DFT results

Within HSE06, Mo₂SSeTe₂ [R3m, no. 160] is found to have a calculated E$_{g}$ (direct) of 1.310 eV.
Mg$_{6}$HfO$_{8}$ [Fm$\bar{3}$m] was studied in r²SCAN+D3(BJ), where its mean electronic dielectric constant ε$_{∞}$ equals 3.154, its n$_{∞}$ (orientational average) equals 1.776 and its linear birefringence (e-ray index minus o-ray index) equals 0.000.
LiRuF$_{6}$ [P312] (+2% biaxial strain in the (11-20) plane) was studied in HSE06, where its unit cell dimension a equals 5.015 Å, its unit-cell edge length c equals 4.749 Å, its volumetric mass density equals 3.621 g/cm³, its mean nearest-neighbour (NN) spacing equals 1.886 Å, its d$_{min}$(Ru–first shell) equals 1.855 Å and its distance from Ru to its farthest first-shell neighbor equals 1.860 Å.
Within PET-OMat-S (machine-learned potential), MgHg$_{2}$STe$_{2}$ [P3m1] is found to have an elastic constant C$_{44}$ of 11.97 GPa, a Poisson's ratio (Voigt–Reuss–Hill average) of 0.334, a longitudinal wave speed c$_{L}$ in a polycrystal of 3.020 km s⁻¹, a shear sound speed (polycrystalline) of 1.509 km s⁻¹ and a Debye temperature from elastic constants of 158.5 K.
Y$_{2}$NbVO$_{8}$ [I$\bar{4}$] was studied in PBEsol, where its highest Γ-point phonon frequency of the simulation cell equals 810.0 cm⁻¹.
Within LDA, I$_{2}$Br [C2] (+3% uniaxial strain along [010]) is found to have a calculated bandgap energy of 1.01 eV.
Hg$_{4}$S$_{3}$Se [I4/mmm] (on the lattice of Cd4S3Se) was studied in PET-MAD-S 1.6 (machine-learned potential) (remark: without LO-TO splitting), where its highest-frequency Γ mode without LO–TO splitting equals 264 cm⁻¹.
TaNb$_{3}$Ni$_{2}$ [Amm2] (-0.8% biaxial strain in the (100) plane) was studied in PET-MAD-S 1.6 (machine-learned potential), where its lowest optical phonon frequency at Γ (imaginary shown as negative) equals 100.2 cm⁻¹.
Within MACE-MPA-0 (machine-learned potential), Ti8Pb3Ge [Imm2] is found to have a formation energy from the elements of -0.15 eV/atom.
Experimentally, unstrained Mn2AlB2 (Cmmm) has an ordered moment of 0.71 μB (for Mn, at 1.6 K, by neutron diffraction). manganese aluminum boride MAB phase (+1% uniaxial strain along [100]) was studied in r²SCAN+rVV10, where its electronic DOS in a window of about ±0.2 eV centered on the Fermi energy equals 0.319 states/eV per atom, its spin polarisation near the Fermi level equals 57.72 %, its max. atomic spin moment m$_{s}$ equals 0.522 μ_B, its total energy per atom referenced to zero strain equals 0.923 meV per atom and its axial stress under uniaxial loading (tensile positive) equals 3.602 GPa.
NiAs-type NbS [P63/mmc] (-3% biaxial strain in the (10-10) plane) was studied in HISS, where its electronic DOS in a window of about ±0.2 eV centered on the Fermi energy equals 0.472 states/eV per atom, its mean magnitude of the group velocity on the Fermi surface equals 7.481 10⁵ m/s, its total energy per atom referenced to zero strain equals 33.64 meV per atom and its average in-plane normal stress (+ tensile, − compressive) equals -11.75 GPa.
Within r²SCAN+rVV10, CdZn$_{3}$Se$_{2}$Te$_{2}$ [R3m] is found to have a CBM effective mass of 0.10 m₀.
Within HSE06, CuHg2As2O8 [P-1] is found to have a highest Γ-point phonon frequency of the simulation cell of 867.6 cm⁻¹ and a max. atomic spin moment m$_{s}$ of 0.758 μ_B.
Within PET-OMat-S (machine-learned potential), In$_{4}$GaP$_{2}$Sb$_{3}$ [R3m] is found to have a bulk modulus B of 43 GPa.
InGa$_{4}$BP$_{6}$ [P3m1] was studied in TASK, where its calculated bandgap energy equals 0.70 eV.
Experimentally, unstrained TiSi2 (face-centred orthorhombic, Fddd) has a band gap of 0 eV (a metal, no gap). Within HSEsol, C54 TiSi2 [Fddd] (+2.4% uniaxial strain along [100]) is found to have a calculated bandgap energy of 0.00 eV.
Within SOGGA11, MgBeGe$_{2}$As$_{4}$ [I$\bar{4}$] is found to have a calculated bandgap energy of 0.57 eV.
Within r²SCAN, SiGe [P$\bar{6}$m2] is found to have a formation energy from the elements of 0.03 eV/atom.
Within PBEsol, LiBa$_{2}$AgAs$_{2}$ [P$\bar{6}$m2] is found to have a lowest optical phonon frequency at Γ (imaginary shown as negative) of 66.11 cm⁻¹.
Sc$_{5}$Ga$_{3}$N$_{8}$ [P4mm] was studied in r²SCAN+D3(BJ)-ATM, where its calculated E$_{g}$ (direct) equals 0.772 eV.
Within r²SCAN+rVV10, NbTaS$_{3}$Se [P3m1] is found to have a formation energy from the elements of -1.18 eV/atom.
WZr2TiN2 [Amm2] was studied in PBEsol+DMFT, where its long-time d-shell moment in the paramagnet (maximum over sites) equals 0.076 μ_B, its instantaneous d-shell moment (maximum over sites) equals 1.494 μ_B and its mass enhancement factor equals 1.048.
BeMn$_{3}$Se$_{4}$ [R3m] (on the lattice of BeZn3Se4) was studied in SOGGA, where its total magnetic moment per atom equals 1.79 μ_B/atom.
Ti2InC [R3m] was studied in r²SCAN (remark: without LO-TO splitting), where its highest-frequency Γ mode without LO–TO splitting equals 633 cm⁻¹.
Within r²SCAN, In$_{5}$AlP$_{4}$Sb$_{2}$ [P3m1] (-1.5% uniaxial strain along [1-100]) is found to have a unit cell dimension a of 4.231 Å, a unit-cell edge length c of 21.14 Å, a volumetric mass density of 4.858 g/cm³, a mean nearest-neighbour (NN) spacing of 2.566 Å, a d$_{min}$(Al–first shell) of 2.363 Å and a distance from Al to its farthest first-shell neighbor of 2.547 Å.
In3GaSe2S2 [R3m] (-1% biaxial strain in the (0001) plane) was studied in HSE06+D3(BJ) (remark: without LO-TO splitting), where its highest-frequency Γ mode without LO–TO splitting equals 308 cm⁻¹.
bismuth oxysulfide (Bi$_{2}$O$_{2}$S) [P$\bar{3}$m1] (+2% biaxial strain in the (0001) plane) was studied in PET-OMat-S (machine-learned potential), where its total energy per atom referenced to zero strain equals 5.882 meV per atom and its average in-plane normal stress (+ tensile, − compressive) equals 2.537 GPa.
Within SCAN0, ZrCoAs [F-43m] (+2.4% biaxial strain in the (001) plane) is found to have a calculated E$_{g}$ (direct) of 3.244 eV, a total energy per atom referenced to zero strain of 19.72 meV per atom and an average in-plane normal stress (+ tensile, − compressive) of 8.244 GPa.
Experimentally, unstrained TaFeSb (F-43m) has a band gap of 0.53 eV (room-temperature FTIR reflectance). Within r²SCAN+rVV10, half-Heusler TaFeSb (+1.6% biaxial strain in the (111) plane) is found to have a calculated bandgap energy of 1.04 eV.
Mg$_{4}$SeTe$_{3}$ [R3m] (-2.4% biaxial strain in the (0001) plane, other dimensions held) was studied in r²SCAN, where its lowest optical phonon frequency at Γ (imaginary shown as negative) equals 29.18 cm⁻¹, its mean electronic dielectric constant ε$_{∞}$ equals 4.862, its n$_{∞}$ (orientational average) equals 2.205 and its linear birefringence (e-ray index minus o-ray index) equals 0.003.
Within OFR2, VWTaRu [F$\bar{4}$3m] is found to have an electronic DOS in a window of about ±0.2 eV centered on the Fermi energy of 0.760 states/eV per atom.
HRhS$_{2}$ [Pmn2$_{1}$] was studied in HSE06+D3, where its calculated bandgap energy equals 1.48 eV.